RaPtI6 (space group C2/c), gap: HSE06, wavelength: 589, thickness: 500 by r2SCAN+rVV10 with independent particles and HSE06's gap, at long wavelengths → long-wavelength refractive index (IPA) 2.80, long-wavelength birefringence in the independent-particle approximation 0.252
FeAu3 (space group P4/mmm) by r²SCAN → magnetic moment per atom 0.0 Bohr magnetons per atom; vs experiment: FeAu3 (alloy, Fm-3m): saturation moment per atom 0.725 μB
NaCrF4 (space group P21/c) by r²SCAN → magnetic moment per atom 0.0 Bohr magnetons per atom
CsLiPb2 (space group I-42d) by r²SCAN → atomic volume 40 Å³ per atom
CsThI3 (space group Imm2) by r2SCAN+rVV10 (remark: the magnetic order is undecided) → maximum magnetic moment on an individual atom 0.44 μ_B, μ_0M 0.01 T, absolute DOS spin polarization at E_F 28 %, energy by which FM order is favored over the best competing order -1.3 meV per magnetic atom
KPbBr3 (space group Cmcm) by the RPA on the volume (on PBEsol's orbitals) → equilibrium volume V_0 within the random phase approximation (RPA) 33.90 Å³ per atom
Rb4Mn7As6 (space group C2) by r2SCAN+rVV10 → theoretical density 4.72 g cm⁻³, energy relative to the most stable decomposition products 78 meV atom⁻¹, cohesion energy 3.23 eV per atom
Ni3CoO4 (space group R-3m) by r²SCAN → compression modulus 213 GPa